DFT results

According to r2SCAN meta-GGA, the (210) face of zinc germanium nitride in P2$_{1}$/c, monoclinic (top layer N, then GeN (out of ZnGeN$_{2}$), Zn (out of ZnGe), Ge (out of ZnGe), ZnN (out of ZnGeN$_{2}$) and N, from the bulk band edges) has an electron affinity χ of 4.88 eV.

According to r2SCAN meta-GGA, the (001) face of YCuHfS$_{4}$ (yttrium copper hafnium sulfide) in Imma, orthorhombic (top layer Cu, then 2 S, from the bulk band edges) has an electron affinity χ of 4.84 eV.

At the HSE06 hybrid DFT level, the (01$\bar{1}$5) face of B$_{2}$S$_{4}$Sr in R$\bar{3}$, rhombohedral (top layer half a layer of S, then 2 S and B, from the bulk band edges) shows an electron affinity χ of 3.20 eV.

At the HSE06 hybrid DFT level, the (101) face of gold(III) oxide in Fdd2, orthorhombic (top layer AuO, then O, from the bulk band edges) shows an electron affinity χ of 4.56 eV.

According to r2SCAN meta-GGA, the (10$\bar{1}$4) face of CaLa$_{2}$ZrO$_{6}$ (calcium lanthanum zirconium oxide) in R$\bar{3}$, rhombohedral (top layer 2 O, then LaO, from the bulk band edges) has an electron affinity χ of 0.94 eV.

According to r²SCAN+U, the (010) face of LuWO$_{4}$ (lutetium tungsten oxide) in P2/c, monoclinic (top layer 2 O, then Lu, from the bulk band edges) has an electron affinity χ of 4.13 eV.

At the r²SCAN+U level, the (10-1) surface of VP2O7 in P21 (ending in O (out of 3 O) over O, P2O, 2 O (out of 3 O) and O, from the bulk band edges) shows an electron affinity χ of 8.63 eV.

According to r2SCAN meta-GGA, the (110) face of potassium tetrafluorocuprate(II) in Cmce, orthorhombic (top layer F, then KF, from the bulk band edges) has an electron affinity χ of 3.95 eV.

According to HSE06 hybrid DFT, the (001) surface of C2H5KN3O3PS2 in P-1 (ending in H over HS, from the bulk band edges) has an electron affinity χ of 1.53 eV.

At the r2SCAN meta-GGA level, the (010) face of GdP$_{5}$ (gadolinium phosphide) in P2$_{1}$/m, monoclinic (top layer half a layer of GdP, then P, from the bulk band edges) shows an electron affinity χ of 4.41 eV.

According to HSE06 hybrid DFT, the (001) face of O$_{5}$SiW in C2/c, monoclinic (top layer half a layer of SiO, then O, from the bulk band edges) has an electron affinity χ of 5.98 eV.

At the r²SCAN+U level, the (10-11) surface of Cs2KVF6 in R-3m (ending in half a plane of K over Cs, from the bulk band edges) shows an electron affinity χ of 0.94 eV.

According to r2SCAN meta-GGA, the (01-11) surface of Na2ThF6 in P321 (ending in half a plane of F over F and F, from the bulk band edges) has an electron affinity χ of 2.25 eV.

According to r²SCAN+rVV10, the (100) surface of In3SbS6 in P21/m (ending in In over 2 S, from the bulk band edges) has an electron affinity χ of 5.17 eV.

At the HSE06 hybrid DFT level, the (210) face of ordered In$_{0.75}$Ga$_{0.25}$Sb in P$\bar{4}$3m, cubic (top layer half a layer of InGa, then Sb, from the bulk band edges) shows an electron affinity χ of 4.24 eV.

According to HSE06 hybrid DFT, the (001) surface of Sr3AlN3 in P21/c (ending in Sr over N, from the bulk band edges) has an electron affinity χ of -0.35 eV.

According to r²SCAN+rVV10, the (010) face of ZnBeTe$_{2}$ (zinc beryllium telluride) in Pmn2$_{1}$, orthorhombic (top layer ZnTe, then BeTe, from the bulk band edges) has an electron affinity χ of 3.06 eV.

At the r2SCAN meta-GGA level, the (013) surface of Ag2MgInF7 in Imma (ending in 3 F over Ag3In, from the bulk band edges) shows an electron affinity χ of 4.50 eV.

At the r²SCAN+rVV10 level, the (110) face of Ag$_{2}$HgS$_{3}$SeSn in Cm, monoclinic (top layer half a layer of Hg, then S, from the bulk band edges) shows an electron affinity χ of 5.40 eV.

According to r²SCAN+rVV10, the (011) face of orthorhombic tin selenide in Pnma, orthorhombic (top layer Sn, then Se, from the bulk band edges) has an electron affinity χ of 3.89 eV. As measured, SnSe (orthorhombic (GeS-type, Pnma)) has an electron affinity of 4.03 eV ((100) face, photoemission plus optical absorption).

According to HSE06 hybrid DFT, the (010) face of bismuth dioxide in Pnna, orthorhombic (top layer half a layer of Bi, then O, from the bulk band edges) has an electron affinity χ of 3.98 eV.

At the HSE06 hybrid DFT level, the (100) face of cesium thiocyanate in Pnma, orthorhombic (top layer S, then C (out of CsC), N, Cs (out of CsC) and S, from the bulk band edges) shows an electron affinity χ of 2.23 eV.

At the HSE06 hybrid DFT level, the (100) face of TlAgTe (thallium silver telluride) in Pnma, orthorhombic (top layer Te, then Ag, from the bulk band edges) shows an electron affinity χ of 4.15 eV.

At the HSE06 hybrid DFT level, the (001) face of FeMo$_{2}$S$_{4}$ (iron molybdenum sulfide) in C2/c, monoclinic (top layer half a layer of Fe, then S, from the bulk band edges) shows an electron affinity χ of 2.87 eV.

At the r²SCAN+U level, the (10$\bar{1}$2) face of MgZnMnF$_{6}$ (magnesium zinc manganese fluoride) in P$\bar{3}$1c, trigonal (top layer 2 F, then 2 F and MgZn, from the bulk band edges) shows an electron affinity χ of 3.21 eV.

At the HSE06 hybrid DFT level, the (001) face of S$_{3}$SiSr in C2/m, monoclinic (top layer SrS$_{3}$, then 2 Si, from the bulk band edges) shows an electron affinity χ of 2.10 eV.

At the r2SCAN meta-GGA level, the (001) face of KVO$_{2}$(SO$_{4}$)·3H$_{2}$O in P2$_{1}$, monoclinic (top layer OH, then O, from the bulk band edges) shows an electron affinity χ of 4.37 eV.

At the HSE06 hybrid DFT level, the (010) face of Al$_{2}$SeTe$_{2}$ in Imm2, orthorhombic (top layer AlTe, then Se, from the bulk band edges) shows an electron affinity χ of 3.67 eV.

At the r2SCAN meta-GGA level, the (10$\bar{1}$1) face of potassium hexahydroxoplumbate(IV) in R$\bar{3}$, rhombohedral (top layer H, then O, from the bulk band edges) shows an electron affinity χ of 3.33 eV.

At the r2SCAN meta-GGA level, the (010) face of orthorhombic barium disilicide in Pnma, orthorhombic (top layer Si, then Ba$_{2}$Si$_{2}$, from the bulk band edges) shows an electron affinity χ of 2.93 eV. Experiment gives BaSi2 (Pnma) an electron affinity of 3.2 eV (film).

According to r2SCAN meta-GGA, the (010) surface of Ba8Ni6N7 in C2/c (ending in 2 Ba over 2 N, from the bulk band edges) has an electron affinity χ of 2.20 eV.

According to HSE06 hybrid DFT, the (100) face of BaO$_{17}$Si$_{5}$Y$_{4}$ in P2$_{1}$/m, monoclinic (top layer 2 O, then Y$_{2}$O$_{7}$, from the bulk band edges) has an electron affinity χ of 0.98 eV.